Simulation summary

titanium monoselenide (TiSe) (P6̄m2)
functional: r²SCAN
remark: without LO-TO splitting
highest Γ-point phonon frequency: 286 cm⁻¹

Hg₃ZnSTe₃ (R3m), biaxially strained by -1.2% in the (112̄0) plane
functional: r²SCAN
remark: without LO-TO splitting
highest Γ-point phonon frequency: 274 cm⁻¹

1T-NbTe2 (P-3m1), -1.5% uniaxial strain along [1-100], other dimensions held
functional: HSE06+D3(BJ)
remark: without LO-TO splitting
highest Γ-point phonon frequency: 286 cm⁻¹
expt.: unstrained NbTe2 (monoclinic distorted 1T, C2/m): highest zone-centre phonon = 254.1 cm⁻¹ (Raman spectroscopy)

AlSc2In (P4/mmm)
functional: r²SCAN
remark: doubtful: differences from other cells or methods may come from unequal k-meshes, smearings or other settings; without LO-TO splitting
highest Γ-point phonon frequency: 279 cm⁻¹

FeCuC₅N₆O (I4mm), biaxially strained by -1.2% in the (001) plane
functional: HSE
remark: without LO-TO splitting
highest Γ-point phonon frequency: 2359 cm⁻¹

Mg₆SeTe₅ (R3), biaxially strained by +3% in the (101̄0) plane
functional: r²SCAN
remark: without LO-TO splitting
highest Γ-point phonon frequency: 267 cm⁻¹

RbHgAlF₆ (P312), in the unit cell of RbHgGaF₆
functional: HSE
remark: without LO-TO splitting
highest Γ-point phonon frequency: 539 cm⁻¹

TiAgGa (P4/nmm)
functional: GGA-PBEsol
remark: without LO-TO splitting
highest Γ-point phonon frequency: 244 cm⁻¹

SrPdAl₃ (I4mm), under +3.38% shear between [001] and [110]
functional: GGA-PBEsol
remark: without LO-TO splitting
highest Γ-point phonon frequency: 313 cm⁻¹

Li₄HfS₄ (I4̄2m)
functional: PBEsol+SOC
remark: without LO-TO splitting
highest Γ-point phonon frequency: 447 cm⁻¹

V₂NbSb (Ama2)
functional: GGA-PBEsol
remark: without LO-TO splitting
highest Γ-point phonon frequency: 276 cm⁻¹

Ti₂TaAu (Ama2)
functional: PET-OMAD-S (machine-learned potential)
remark: without LO-TO splitting
highest Γ-point phonon frequency: 305 cm⁻¹